First-principles data

* Ag6GeO4(SO4) (I4_1/amd, No. 141): r²SCAN calculated density 6.55 g/cm^3, E_compound − E_competing phases -15 meV atom⁻¹, cohesive energy 3.78 eV atom⁻¹
* (331)-oriented Heusler Au2ZrIn surface: r²SCAN workfunction 4.5 eV
* (111)-oriented YPd2Si surface (Pnma, No. 62): r²SCAN workfunction 3.7 eV
* (110)-oriented ScPd3Sn surface (Cmcm, No. 63): r²SCAN workfunction 4.3 eV
* FeAl5 (I4/mcm): r²SCAN enthalpy of formation -0.1 eV atom⁻¹
* CuCd2AlTe4 (I-42m, No. 121): r2SCAN+rVV10 rigidity modulus 18 GPa, E 49 GPa
* SrPbCl2F2 (P4mm, No. 99): HSE06 enthalpy of formation -2.6 eV atom⁻¹
* Nb2SeF14 (P21/c): r2SCAN+rVV10 net magnetization 0.0 μ_B/atom
* RhGeTe4 (P2/m, No. 10): r2SCAN+rVV10 area-weighted mean surface energy from the Wulff construction 0.46 J m-2, dominant facet family's share of the equilibrium crystal shape (ECS) area 42 %, flatness of the crystal's equilibrium form 2.05, elongation of the equilibrium crystal habit 1.02, degree of sphericity of the equilibrium crystal habit 0.85, E_form (5 nm NP) -0.146 eV atom⁻¹
* Ca3MgSn3 (C2/m): r2SCAN+rVV10 average volume per atom 29 Å3/atom
* (10-10)-oriented Nb3S4 surface (P6_3/m, No. 176): r²SCAN surface energy γ 0.8 J m-2
* aluminate sodalite Sr4Al6WO16 (I-43m, No. 217): HSE06 calculated direct band gap 5.22 eV
* ZnIn4P4S (R3m, No. 160), F interstitial: a hydrogen-like model (on r2SCAN's band mass) (remark: a hydrogen-like estimate) acceptor ionization energy ΔEA from the valence band edge 0.05 eV, deepest defect transition level, from the nearer of the VBM and CBM 0.05 eV
* Ru16O45(NO3) (P321, No. 150), without spin polarization: r²SCAN enthalpy of formation -0.8 eV atom⁻¹
* (100)-oriented Ni4AuAl3 surface (P4/mmm, No. 123), without spin polarization: r²SCAN surface energy γ 1.8 J m-2
* NaAl(AsO4)F (C2/c): r2SCAN+rVV10 calculated density 3.95 g/cm^3, E_compound − E_competing phases -38 meV atom⁻¹, cohesive energy 5.02 eV atom⁻¹; vs measured: density 3.92 g/cm³ (durangite, monoclinic, calculated from X-ray cell)
* Mg2Ni2Ta2O9 (P-3c1): r2SCAN+U+rVV10 rigidity modulus 84 GPa, E 218 GPa
* Ag2GeTe2S (Cmc2_1, No. 36): r2SCAN+rVV10 calculated density 5.82 g/cm^3, E_compound − E_competing phases 59 meV atom⁻¹, cohesive energy 3.17 eV atom⁻¹
* In6SnBr8 (R-3, No. 148): r2SCAN+rVV10 calculated density 4.60 g/cm^3, E_compound − E_competing phases 60 meV atom⁻¹, cohesive energy 2.79 eV atom⁻¹
* (111)-oriented ZrRuSb surface (F-43m, No. 216), sites: 1: RPA, on RPBE's structures RPA adsorption energy of H -0.95 eV
* YGa3 (P63/mmc): r2SCAN+rVV10 bulk modulus 80 GPa
* Pd4Au3Zn (P4/mmm, No. 123): r²SCAN net magnetization 0.0 μ_B/atom
* Nd3Ni2Ga3 (Cmcm): r²SCAN bulk modulus 74 GPa
* Na2Mn(SO4)2 (C2/c): r2SCAN+U net magnetization 0.0 μ_B/atom
* CaY2S2F4 (I4/mmm, No. 139): a hybrid's calculation of manganese's light (HSE06 ΔSCF on r2SCAN+U's structure, scaled to measurement) Mn²⁺ emission energy 2.51 eV
* HgGa2SnAs4 (I-42m, No. 121): HSE06+D3 calculated direct band gap 0.41 eV, calculated band-gap energy (incl. SOC) 0.27 eV, calculated density 6.43 g/cm^3, E_compound − E_competing phases 35 meV atom⁻¹
* AgCuHgSiSe4 (I-4), interstitial H: the study of a defect (r2SCAN, against HSE06's band edges) ΔEf of the defect at midgap under optimal growth conditions for its formation 1.23 eV
* Ca2FeN2 (C2/m, No. 12): r²SCAN μ0M 0.00 T, E(lowest non-FM order) − E(FM) -343 meV per magnetic atom
* ordered InSe0.5S2.5 (P1, No. 1): r2SCAN+rVV10 minimum energy separation to the next conduction band for states near the CBM 0.18 eV, lightest principal electron mass 0.97 m0, maximum directional electron effective mass 9.38 m0, absolute CBM offset between spin channels 0.00 eV, energy separation to the next conduction band at the CBM 0.52 eV, minimum energy spacing between the highest and second-highest valence bands near the band edge 0.11 eV
* ordered Hf0.2Ti0.8N (I4/m, No. 87): r²SCAN net magnetization 0.0 μ_B/atom
* (112)-oriented Nb4FeP surface (I422, No. 97): r²SCAN workfunction 3.9 eV
* Ba2AsS3I (Pnma), (011) surface: r2SCAN+rVV10 surface energy γ 0.5 J m-2